DFT results

Formula; Space group; Case; Functional; Remark; V/N [Å³/atom]; expt.
Al₄CoNb₂; Cm; AFM, alternating (001) planes; DFT-PBEsol; -; 15.1; -
Ge2SeTe; Cm; +3% biaxial strain in the (001) plane; SevenNet-0 (machine-learned potential); -; 27.5; -
Al₂BiSb; R-3m; -; PET-OMat-S (machine-learned potential); -; 25.0; -
MoNbW; C2/m; at a pressure of 8 GPa; DFT-r2SCAN; -; 16.0; -
double perovskite Sr2AlTaO6; Fm-3m; -; DFT (LDA); -; 11.4; -
C16H2Br2F10N4; P-1; at 4 GPa; rVV10; -; 10.4; C16H2Br2F10N4 (P-1) at ambient pressure: volume 12.45 Å³/atom (100 K, diffraction)
Ca6Bi2O; Fm-3m; -; DFT-PBEsol; -; 26.7; -
Sc4SbS2; Cmcm; -3% biaxial strain in the (001) plane; DFT-PBEsol; -; 19.1; -
HfAlIr2; Fm-3m; -; OFR2; -; 15.5; -
ZrTi2PtSi4; Pm; +0.8% biaxial strain in the (001) plane; DFT-r2SCAN; -; 16.2; -
Mo₈NbTa; P4/m; (100) in-plane biaxial strain of +0.5%; DFT-r2SCAN; -; 16.2; -
FO₂Pt; C222₁; -; DFT-HSE06; doubtful: it relaxed to a cell whose proportions differ from the given one's by over 8%; 17.6; -
La₂O₂Zr; I4/mmm; -; HISS+SOC; -; 26.3; -
low-temperature monoclinic BaBiO3; P21/c; -; PET-OMAD-S (machine-learned potential); -; 16.4; volume 16.36 Å³/atom (diffraction)
Al₂Hg₂SeTe₃; C2; -; SG4; doubtful: it relaxed to a cell whose proportions differ from the given one's by over 8%; 27.5; -
Mg2N; R-3m; -; rev-vdW-DF2; -; 16.0; -
CrPd2Ag; P4/mmm; -; rVV10; -; 15.9; -
Mo₂O₈PbSr; I-4; -; DFT-r2SCAN; -; 14.8; -
CoGeMn₂; F-43m; -; DFT-PBEsol; doubtful; 11.4; -
CuMo₁₄Nb; Cmmm; at a pressure of 4 GPa; MACE-MPA-0 (machine-learned potential); -; 15.5; -
PdSn; Pnma; uniaxially strained by -0.75% along [100]; PET-MAD-S 1.6 (machine-learned potential); -; 19.6; unstrained PdSn (Pnma): volume 18.74 Å³/atom (diffraction)
As₃BiLa₄Mg₄O₂; Amm2; -; DFT-HSE06; -; 21.3; -
Hg₂STe; Pmc2₁; -; PET-OMat-S (machine-learned potential); -; 31.7; -
AuCo₆In₄Sn; P3m1; -; DFT-PBEsol; -; 15.8; -
CaO₆PbSn₂; Fm-3m; -; DFT-r2SCAN; -; 13.3; -
Sb₃Te₄; R-3m; at a pressure of 4.5 GPa; r²SCAN+D3(BJ); -; 29.2; -
B2 RhSc; -; -; LAK; -; 17.3; volume 16.45 Å³/atom (diffraction)
CuInO₃SSr₂; P4/nmm; -; DFT-HSE06; -; 16.3; -
C₅H₄N₂O₂; P2₁/m; -; MACE-MPA-0+D3(BJ) (machine-learned potential); -; 10.3; volume 10.17 Å³/atom (293 K, diffraction)
AgAu₅Hf₄Pd₂; I4mm; I4mm atomic arrangement with 40% mixed pairs; DFT-r2SCAN; -; 17.9; -
ZnGeO3; R32; -; r²SCAN+rVV10; -; 9.7; -
Ga₅LuNi; P4/mmm; (001) in-plane biaxial strain of +4.5%; r²SCAN+SOC; -; 17.6; -